DFT results

* PbCa2 (#225), start: r²SCAN: G₀W₀@r²SCAN minimum direct G0W0 band gap (r2SCAN starting point) 1.51 eV, difference between the direct and fundamental band gaps (G0W0 from r2SCAN) 0.24 eV; vs expt.: PbCa2 (Pnma): band gap = 0.46 eV (temperature dependence of resistivity)
* anti-Ruddlesden–Popper Ca4As2O (#139): G₀W₀@r²SCAN minimum direct G0W0 band gap (r2SCAN starting point) 2.88 eV, difference between the direct and fundamental band gaps (G0W0 from r2SCAN) 0.27 eV
* GaNaTe2 (#140), start: r²SCAN: G₀W₀@r²SCAN minimum direct G0W0 band gap (r2SCAN starting point) 1.45 eV, difference between the direct and fundamental band gaps (G0W0 from r2SCAN) 0.19 eV
* cubic perovskite CsCaBr3 (Pm-3m), start: r²SCAN: G₀W₀@r²SCAN minimum direct G0W0 band gap (r2SCAN starting point) 7.54 eV, difference between the direct and fundamental band gaps (G0W0 from r2SCAN) 0.25 eV